DFT results

Task: estimate the PBE+D3(BJ) result for β-GaSe (P63/mmc) (+1.6% biaxial strain in the (0001) plane, other dimensions held).
Answer: computed E$_{gap}$ 0.54 eV
In experiments on unstrained GaSe (P63/mmc), the band gap is 2.0 eV.

Task: estimate the DFT-PBEsol result for Zr$_2$BiNaO$_6$ (R3, no. 146).
Answer: computed E$_{gap}$ 3.20 eV

Q: What does DFT-PBEsol give for GaSc$_4$YN$_6$ (P4mm, no. 99) (uniaxial strain ∥ [001]: +1%)?
A: The computed E$_{gap}$ is 0.00 eV.

Q: What does GW (G0W0@PBE) give for ZnSiN$_2$ (R-3m, no. 166)?
A: The computed E$_{gap}$ is 3.41 eV.

Task: estimate the DFT-PBE result for ordered Sc$_{0.75}$Al$_{0.25}$N (Pm, no. 6) (ε$_{biax}$ = -3% in the (010) plane, all other strains zero).
Answer: computed E$_{gap}$ 0.74 eV

Task: estimate the HSEsol result for ordered Ge$_{0.9375}$Si$_{0.0625}$ (Pm, no. 6).
Answer: computed E$_{gap}$ 0.56 eV

Q: What does DFT-PBEsol give for In$_{12}$CuAg$_2$Au (Pmm2, no. 25) (ε$_{biax}$ = +1.6% in the (100) plane)?
A: The computed E$_{gap}$ is 0.00 eV.

Task: estimate the DFT-PBE result for Mg2Si (Fm-3m).
Answer: computed E$_{gap}$ 0.22 eV
In the lab, it shows a band gap of 0.77 eV (antifluorite, 0 K, indirect).

Task: estimate the HSE06@PBE result for sperrylite (PtAs$_2$).
Answer: computed E$_{gap}$ 0.60 eV
Experiment gives PtAs2 (Pa-3) a band gap of 0.8 eV (polycrystal, thermal gap, approximate, sintered sample, from 700-1000 K data, resistivity vs temperature).

Q: What does PBE0@PBE give for ordered In$_{0.5}$Ga$_{0.25}$Al$_{0.25}$N (I-4, no. 82) (ε$_{biax}$ = +3% in the (001) plane)?
A: The computed E$_{gap}$ is 2.38 eV.

Q: What does DFT-r2SCAN give for Sn2GeC (P-4m2) (-2% biaxial strain in the (001) plane)?
A: The computed E$_{gap}$ is 0.00 eV.

Task: estimate the DFT-HSE06 result for a sheet of ScGe2SbS5.
Answer: computed E$_{gap}$ 1.18 eV

Task: estimate the GW (G0W0@PBEsol) result for GeSiC2 (P3m1) (+1% biaxial strain in the (0001) plane).
Answer: computed E$_{gap}$ 2.47 eV

Task: estimate the PBE+D3(BJ) result for BiSbSeTe2 (R3m) (remark: doubtful: the gap is so narrow that the bands may be crossed or inverted).
Answer: computed E$_{gap}$ 0.13 eV

Task: estimate the DFT-r2SCAN result for Sr2ZrSnO6 (P4/mmm).
Answer: computed E$_{gap}$ 3.05 eV

Q: What does DFT-PBE give for SnO2 (Fddd)?
A: The computed E$_{gap}$ is 1.70 eV.
Experiment gives SnO2 (phase not stated) a band gap of 3.5 eV (approximate value, undoped n-type).

Q: What does rev-vdW-DF2 give for NbMnS$_4$ (Amm2, no. 38) (ε$_{biax}$ = +1.6% in the (100) plane)?
A: The computed E$_{gap}$ is 0.00 eV.

Task: estimate the GW (G0W0@PBE) result for perovskite caesium cadmium fluoride.
Answer: computed E$_{gap}$ 6.15 eV

Q: What does mBJ give for CuInW2O8 (C2/c) (+2.4% biaxial strain in the (100) plane)?
A: The computed E$_{gap}$ is 0.66 eV.

Task: estimate the PBE+U result for infinite-layer FeSrO$_2$ (in the ferromagnetic phase).
Answer: computed E$_{gap}$ 0.00 eV

Task: estimate the HSE06@PBE result for ordered Mo$_{0.75}$W$_{0.25}$S$_{1.25}$Se$_{0.75}$ (P3m1, no. 156) (ε$_{biax}$ = +1.6% in the (0001) plane).
Answer: computed E$_{gap}$ 1.02 eV

Task: estimate the WC result for ordered Ge$_{0.5}$Si$_{0.5}$O$_2$ (Cmmm, no. 65).
Answer: computed E$_{gap}$ 3.03 eV

Task: estimate the DFT-PBE result for MgGeO$_3$ (C2/m, no. 12).
Answer: computed E$_{gap}$ 2.45 eV
Experiment gives MgGeO3 (Pbca) an optical gap of 5.68 eV (polycrystal, 295 K, diffuse reflectance).

Task: estimate the DFT-r2SCAN result for ordered Ta$_{0.4}$Nb$_{0.6}$N (R-3m, no. 166).
Answer: computed E$_{gap}$ 0.00 eV

Task: estimate the RPBE result for Hf$_3$Sn$_3$P$_5$N$_3$ (P-6, no. 174) (remark: doubtful: the gap is so narrow that the bands may be crossed or inverted).
Answer: computed E$_{gap}$ 0.13 eV

Task: estimate the HSE06@PBE result for PtHfS$_4$ (P2/m, no. 10) (uniaxial strain ∥ [001]: -3%).
Answer: computed E$_{gap}$ 1.16 eV

Task: estimate the HSE06@PBE result for ordered Rb$_{0.75}$Cs$_{0.25}$Cl$_{0.75}$I$_{0.25}$ (Pm-3m, no. 221) (uniaxial strain ∥ [110]: -1%).
Answer: computed E$_{gap}$ 5.38 eV

Task: estimate the vdW-DF-cx result for ordered Ga$_{0.25}$Al$_{0.75}$As$_{0.75}$Sb$_{0.25}$ (Ima2, no. 46).
Answer: computed E$_{gap}$ 0.50 eV

Task: estimate the DFT-PBEsol result for Be$_5$CdSb$_4$ (P-42m, no. 111).
Answer: computed E$_{gap}$ 0.00 eV

Q: What does DFT-PBEsol give for wurtzite MgTe?
A: The computed E$_{gap}$ is 2.26 eV.
In experiments on MgTe (P63mc), the band gap is 3.49 eV (β, wurtzite, direct).

Task: estimate the DFT-PBE result for ZnY$_2$P$_2$Br$_2$ (R3m, no. 160).
Answer: computed E$_{gap}$ 0.19 eV

Q: What does DFT-PBE give for HgBa2Ca2Zn3O8 (P4/mmm) (+1.6% uniaxial strain along [100])?
A: The computed E$_{gap}$ is 0.00 eV.